Simulation summary

r²SCAN run on cubic InN finished: volume = 15.6 Å³ per atom; vs expt.: InN (P63mc): volume 15.39 Å³/atom (diffraction)
PET-OMAD-S (machine-learned potential) run on Rb₂Mg₈YLuSb₈ (C2/m, monoclinic), (001) plane strained biaxially by -1% finished: volume = 28.5 Å³ per atom
rSCAN run on In₃AsSb₂ (I4̄m2, tetragonal) finished: ΔEf = -0.27 eV atom⁻¹
GGA-PBEsol run on NbMoN₂ (Imm2, orthorhombic), (001) plane strained biaxially by +3% finished: near-Fermi-level density of states (DOS, window half-width ≈ 0.2 eV) = 0.369 states/eV per atom, strain energy = 41.79 meV/atom, mean in-plane normal stress in the tension-positive convention = 20.93 GPa
MACE-MPA-0 (machine-learned potential) run on Nb4TiN5 (I4/mmm) finished: ΔEf = -1.13 eV atom⁻¹
MACE-MPA-0 (machine-learned potential) run on Ti8Mo4CN3 (P-3m1), at 12 GPa finished: volume = 12.5 Å³ per atom
MACE-MPA-0 (machine-learned potential) run on Mg₆ZnS₇ (I4̄m2, tetragonal) finished: C44 = 29.10 GPa
SevenNet-l3i5 (machine-learned potential) run on LaScNb₂O₈ (C2, monoclinic) finished: VRH shear modulus G = 34.54 GPa, Young's modulus (Voigt–Reuss–Hill average) = 95.13 GPa, Poisson's ratio (Hill) = 0.377, vL (polycrystal) = 5.712 km s⁻¹, polycrystalline transverse sound velocity = 2.538 km s⁻¹, ΘD (elastic) = 364.1 K
RPBE run on In (I4/mmm), at 1 GPa finished: near-Fermi-level density of states (DOS, window half-width ≈ 0.2 eV) = 0.468 states/eV per atom, Fermi-surface average of vF = 14.36 10⁵ m/s
PET-OMat-S (machine-learned potential) run on RuCo₄Ni₂ (Cm, monoclinic) finished: ΔEf = 0.08 eV atom⁻¹
GGA-PBE run on BaSr₂Ti₃O₉ (P3̄m1, trigonal), (0001) in-plane biaxial strain of +2%, no out-of-plane cell relaxation finished: harmonic mean of the directional hole effective masses = 1.226 mₑ, strain energy = 11.60 meV/atom, mean in-plane normal stress in the tension-positive convention = 7.437 GPa
GGA-PBEsol run on ordered LiTa₀.₅Nb₀.₅O₃ (R3, rhombohedral), under uniaxial strain of +1.2% in the [0001] direction (remark: doubtful) finished: electron effective mass = 1.23 mₑ
PET-OMat-S (machine-learned potential) run on Nb₂CN (R3̄m, rhombohedral), (101̄0) plane strained biaxially by +2% finished: volume = 11.6 Å³ per atom
GW (G₀W₀@LDA) run on Ga₂AlPAs₂ (P3m1, trigonal), under uniaxial strain of +2.4% in the [0001] direction finished: theoretical smallest direct gap = 0.997 eV
r²SCAN run on ScZn2Te3Cl (P-6m2) finished: ΔEf = -0.71 eV atom⁻¹
MACE-MPA-0 (machine-learned potential) run on Mn₃Ru₃In₂C₂ (P4̄m2, tetragonal) finished: VRH shear modulus G = 77.78 GPa, Young's modulus (Voigt–Reuss–Hill average) = 200.7 GPa, C11 = 294.6 GPa, C12 = 105.9 GPa, C13 = 97.45 GPa, C33 = 247.4 GPa
r²SCAN run on CoNi3Ge2Si2 (Pm), +0.5% uniaxial strain along [001] finished: volume = 12.5 Å³ per atom
PET-MAD-S 1.6 (machine-learned potential) run on BCl₃ (P6₃/m, hexagonal) finished: volume = 24.2 Å³ per atom; vs expt.: volume 26.21 Å³/atom (diffraction)
GGA-PBE run on ordered In₀.₅Al₀.₅P₀.₅Sb₀.₅ (R3m, rhombohedral) finished: volume = 28.0 Å³ per atom
Vashishta (force field) run on zinc-blende InP (F-43m), +3% biaxial strain in the (001) plane finished: volume = 25.9 Å³ per atom; vs expt.: unstrained InP (F-43m): volume 25.27 Å³/atom (diffraction)
r²SCAN run on CoPt2Si6 (I4/mmm) finished: near-Fermi-level density of states (DOS, window half-width ≈ 0.2 eV) = 0.144 states/eV per atom
LDA run on Ta2NbN3 (R32) (remark: without LO-TO splitting) finished: top zone-centre optical mode = 592 1/cm
MACE-MPA-0 (machine-learned potential) run on SrBaMn2O5 (Pmmm) finished: min. optical phonon freq. at Γ (imag. as negative) = 52.72 1/cm
GGA-PBEsol run on rock-salt CaSe, under uniaxial strain of -1.2% in the [111] direction finished: low-frequency dielectric constant = 11.9; vs expt.: unstrained CaSe (Fm-3m): static permittivity 7.8
GGA-PBEsol run on Mn₂CoNi (Pmmm, orthorhombic), (001) plane strained biaxially by +1% finished: magnetic moment = 0.00 μB per atom
r²SCAN run on ordered Sc₀.₅In₀.₅N (P4/mmm, tetragonal), under uniaxial strain of +1.2% in the [110] direction finished: theoretical band gap = 0.94 eV
MACE-MPA-0 (machine-learned potential) run on NbWAl₁₀ (P312, trigonal), (0001) plane strained biaxially by -1.5% finished: strain energy = 6.366 meV/atom, mean in-plane normal stress in the tension-positive convention = -4.586 GPa
PBE+D3(BJ) run on InGa3Se4 (P3m1), -1% biaxial strain in the (0001) plane finished: harmonic mean of the directional hole effective masses = 0.214 mₑ, strain energy = 1.760 meV/atom, mean in-plane normal stress in the tension-positive convention = -1.044 GPa
LAK run on Sr₂TiSnO₆ (P4/mmm, tetragonal) finished: theoretical band gap = 3.31 eV
GGA-PBEsol run on W₃S₄Se₂, free-standing 2D crystal, biaxially strained in plane by +1.5% (remark: doubtful) finished: ionisation energy = 5.32 eV
GGA-PBE run on NaCl (P6₃/mmc, hexagonal) finished: volume = 23.5 Å³ per atom; vs expt.: NaCl (Fm-3m): volume 22.19 Å³/atom (diffraction)
HSE run on TiSiO4 (Cmmm), -1% biaxial strain in the (001) plane finished: theoretical band gap = 2.67 eV